formula	space group	system	functional	result	experiment
Hg2Sb3I	C2/c	-	r2SCAN+rVV10	cell volume per atom 32.5 Å3/atom	-
Sn₅Sb₄Te₃	P3̄m1, No. 164	-	r2SCAN+rVV10, from the optical spectrum	free-carrier plasma energy 4.73 eV	-
PaNa₃Te₄	I4̄3m, No. 217	-	r2SCAN+rVV10	low-frequency dielectric constant 20.4	-
NaCl-type LiBr	-	-	HSE06	calculated E_g 6.21 eV	band gap = 7.6 eV
γ-Cu3Sn	Fm-3m	-	r2SCAN	spectral width of the transparent region above the lowest plasmon frequency 2.40 eV; width of the hyperbolic energy window 0.00 eV; chroma √(a*² + b*²) 2; L* 82; a* (CIE 1976 L*a*b*) -2; b* -1	-
NiTiB	Cmcm, No. 63	-	r2SCAN	ΔH_f -0.71 eV atom⁻¹	-
alpha-NaFeO2-type HfSrN₂	-	-	r2SCAN+rVV10, averaged at 300 K	average hole effective mass 0.53 m₀	-
B1 NdS	-	-	PBEsol, quasi-harmonic to first order	average α_L (PBEsol, 300–1000 K) 10.9 ×10⁻⁶ K⁻¹; mean linear thermal expansivity at 300 K calculated with the PBEsol functional 10.2 ×10⁻⁶ K⁻¹; PBEsol Grüneisen parameter γ at 300 K 1.72; thermal pressure coefficient αK_T at 300 K (PBEsol) 2.91 MPa/K	linear thermal expansion coefficient = 14.3 10⁻⁶/K (X-ray)
MoSeS	P3̄m1, No. 164	-	HSE06+D3	calculated E_g 1.01 eV	MoSeS (P3m1): optical gap = 1.78 eV (film, 1 layer, 0 K, photoluminescence of the neutral exciton)
RaAu	Pm-3m	wavelength: 633, thickness: 10	PBEsol	b* 33; chroma √(a*² + b*²) 33; α_sol (flat surface) 47 %; light transmittance τ_v of a layer of thickness 10 nm under daylight illumination 55 %; width of the hyperbolic energy window 0.00 eV; polarised reflectance contrast ΔR at 633 nm 0 points	-
Th3Co2IrBe3	P-62m	-	r2SCAN	density 10.95 g/cm3; decomposition energy (negative if stable) 123 meV per atom; E_coh per atom 5.36 eV atom⁻¹; density of states at the Fermi energy 0.70 per eV per atom	-
KMgBS3	P213	-	a learned potential, Reuss's bound at 300 K, on a structure that the potential relaxed and DFT didn't	K_R (300 K, MLIP) 30 GPa	-